Sm4Mo4O11 (Pbam): theory against experiment

### Volume
| source | value | notes |
|---|---|---|
| expt. | 13.16 Å³/atom | 293 K, diffraction |
| r2SCAN+U | 13.45 Å³/atom | calculated |